According to r2SCAN meta-GGA, GaI₃O₉ [#173] has a calculated bandgap of 3.96 eV. In experiments on it, the optical gap is 3.94 eV (at an unstated temperature, by optical measurement). At the HSE03 level, ordered W₀.₇₅Mo₀.₂₅S₂ [#44] shows a calculated bandgap of 1.21 eV. In the lab, W0.75Mo0.25S2 (alloy, P63/mmc) shows a band gap of 2.27 eV (1 layer, 300 K, scanning tunnelling spectroscopy).